First-principles data

| compound | space group | system | theory | calculated minimum direct band gap [eV] | experiment |
|---|---|---|---|---|---|
| HfSnS₄ | #7 | - | PBE0 | 2.026 | - |
| Al₇Ga₂P₃As₆ | #8 | -4.5% uniaxial strain along [100], other dimensions held | HSE06@PBE | 2.358 | - |
| P₄S₅ (tetraphosphorus pentasulfide) | #11 | -0.75% uniaxial strain along [001] | rev-vdW-DF2 | 2.112 | - |
| Cs2NaYCl6 | Fm-3m | at 0.5 GPa | HSE06@PBE | 6.683 | - |
| H₂O (dihydrogen monoxide) | #102 | +3.6% uniaxial strain along [001] | GW (G0W0 from PBE) | 8.995 | unstrained H2O (ice, P63/mmc): optical gap 7.4 eV (ultraviolet absorption edge) |
| ZnCdGa₄Se₈ | #5 | - | HSE06@PBE | 2.292 | - |
| Sn₄S₅Se₃ | #8 | -1.5% biaxial strain in the (001) plane | DFT (PBE) | 0.554 | unstrained SnS1.25Se0.75 (alloy, P-3m1): optical gap 1.71 eV (300 K, piezoreflectance) |
| zinc-blende ZnS | #216 | +0.75% uniaxial strain along [111] | MS2 | 2.456 | unstrained ZnS (zincblende, F-43m): band gap 3.66 eV (300 K, direct) |